Calculated properties

r²SCAN run on AgCu₄NiIn₂ [Pm] finished: density = 9.382 g/cm³, mean nearest-neighbour (NN) spacing = 2.597 Å, unit-cell parameter a = 5.424 Å, b-axis length = 4.390 Å, c-axis length = 5.468 Å, conventional unit-cell parameter β = 117.9 deg
MACE-MPA-0 (machine-learned potential) run on Sn₄N₅ [C2/m] finished: lowest optical phonon frequency at Γ (imaginary shown as negative) = 76.61 cm⁻¹
PBEsol run on Fe₆GaGe [P4/mmm], biaxially strained by +3% in the (001) plane, cell otherwise fixed finished: strain-induced change in total energy = 26.01 meV/atom, average in-plane normal stress (+ tensile, − compressive) = 11.09 GPa
PBEsol run on HgPb₂SnS₄ [Cmmm] finished: average DOS within approximately ±0.2 eV of the Fermi level = 0.192 states/eV per atom
LDA run on AuHgS [Cmcm] finished: calculated band gap = 0.00 eV
HSE06 run on monoclinic Cu2SiS3 [Cc], +3% biaxial strain in the (001) plane finished: me* = 0.25 m_0
r2SCAN+D3(BJ) run on C₂₀F₁₄N₄ [P1̄], at p = 3 GPa (remark: doubtful) finished: me* = 3.19 m_0
optB86b-vdW run on Cu₃Pt₂Ni [P3m1] (remark: doubtful: it includes the strain energy of another functional's geometry) finished: formation energy from the elements = -0.03 eV atom⁻¹
PBEsol run on H₈NC₃Cl [P2₁/c], -1.2% strain applied along the [010] axis finished: direction-averaged hole mass mh (harmonic mean) = 2.914 m_0, strain-induced change in total energy = 0.064 meV/atom, stress along the uniaxial loading direction (positive for tension) = -0.165 GPa
PBEsol run on Sn₂GeSeTe₂ [P3m1], (0001)-plane biaxial strain: -1% finished: atomic volume = 27.6 A^3/atom
HSE06 run on ilmenite-type ZnSiO3 [R-3], +1% biaxial strain in the (10-10) plane finished: c-axis length = 13.97 Å, density = 5.148 g/cm³, mean nearest-neighbour (NN) spacing = 1.814 Å, minimum first-shell distance around Zn = 1.977 Å, longest Zn–neighbour distance in the first coordination sphere = 1.996 Å, lattice strain perpendicular to the (101̄0) planes = -0.638 % [observed: unstrained ZnSiO3 (ilmenite, R-3): a = 4.746, c = 13.757 Å, density = 5.253 g/cm³ (X-ray density, powder X-ray diffraction)]
MACE-MPA-0 (machine-learned potential) run on MoPt₂Cu [I4/mmm] finished: shear modulus (VRH average) = 103.2 GPa, Hill-averaged Young's modulus = 273.7 GPa, C11 = 353.7 GPa, C12 = 217.1 GPa, C13 = 205.1 GPa, C33 = 403.7 GPa
HISS run on LaMnGe [Pmmn], parallel magnetic moments finished: average DOS within approximately ±0.4 eV of the Fermi level = 0.370 states/eV per atom, electron spin polarization in an energy window around EF = -66.44 %, maximum site-projected spin moment = 4.032 μ_B [observed: LaMnGe (P4/nmm): ordered moment = 2.41 μB (for Mn, 280 K, neutron powder diffraction)]
r²SCAN run on MnFe₇ [Fm3̄m] finished: magnetic moment = 2.92 Bohr magnetons per atom
r²SCAN run on Ta6AlGa [Amm2] (remark: doubtful: two programs disagree under PBEsol) finished: extinction coefficient κ (λ = 589 nm) = 3.374, extinction coefficient κ (λ = 193 nm) = 2.386
MS-PBEl run on Heusler MnCo₂Si [Fm3̄m], (111)-plane biaxial strain: -1% finished: magnetic moment = 1.25 Bohr magnetons per atom [observed: unstrained MnCo2Si (Heusler L2_1, Fm-3m): saturation moment per atom = 1.25 μB (low temperature magnetometry)]
r²SCAN run on Nb₅Mn₄Co [P4/mmm] finished: density = 8.642 g/cm³, mean nearest-neighbour (NN) spacing = 2.642 Å, unit-cell parameter a = 3.056 Å, c-axis length = 15.29 Å, average distance from the Co site to its 14 nearest neighbors = 2.835 Å
PBEsol run on YBrClI [P1̄] finished: atomic volume = 30.4 A^3/atom
r²SCAN run on MgZrPdAg [F4̄3m] finished: atomic volume = 18.1 A^3/atom
rev-vdW-DF2 run on SnSi₂C₃ [P3m1] finished: formation energy from the elements = 0.60 eV atom⁻¹
PBEsol run on K₂CdSiTe₄ [I4̄2m] finished: me* = 0.33 m_0
WC run on Y₂Co₅P₂ [P4/mmm] (remark: doubtful) finished: average DOS within approximately ±0.2 eV of the Fermi level = 0.706 states/eV per atom
HSE12 run on ZrHfGa₄ [P6/mmm] finished: calculated band gap = 0.00 eV
LDA run on LaMgGa₄ [P6/mmm] (remark: doubtful: it includes the strain energy of another functional's geometry) finished: formation energy from the elements = -0.47 eV atom⁻¹
PBEsol run on CdMgSeTe [R3m] finished: me* = 0.12 m_0
PBEsol run on MoAg2Co [Cmcm] finished: reflectance (589 nm) = 59.32 %, n(589 nm) = 3.517, extinction coefficient κ (λ = 589 nm) = 3.766, n(193 nm) = 1.147, extinction coefficient κ (λ = 193 nm) = 1.906
LDA run on alpha-AgGaO2 [R-3m] finished: B0 = 171 GPa [observed: bulk modulus = 169 GPa (3-layer polytype, powder, synchrotron XRD to 9.7 GPa)]
PBEsol run on HfWMn₄ [F4̄3m], +1.5% strain applied along the [111] axis finished: atomic volume = 12.8 A^3/atom
PBEsol run on PbSiGe₂ [Pmm2] finished: average DOS within approximately ±0.2 eV of the Fermi level = 0.125 states/eV per atom, shear modulus (VRH average) = 30.02 GPa, Hill-averaged Young's modulus = 76.21 GPa, Poisson's ratio from the Hill-averaged bulk and shear moduli = 0.269, longitudinal sound velocity vl (polycrystalline) = 3.959 km/s, shear sound speed (polycrystalline) = 2.225 km/s
HSE06+D3(BJ) run on TaW3SSe7 [P3m1], -1.5% uniaxial strain along [11-20] finished: average DOS within approximately ±0.4 eV of the Fermi level = 0.143 states/eV per atom
r²SCAN run on Zr₅SnSi₂ [I4/mcm] finished: density = 6.435 g/cm³, mean nearest-neighbour (NN) spacing = 2.748 Å, unit-cell parameter a = 7.116 Å, c-axis length = 12.86 Å, mean first-shell distance ⟨R⟩ for the Zr site = 3.016 Å
TASK run on CsRbO2 [C2], C2 order with 62% unlike pairs finished: calculated band gap = 4.06 eV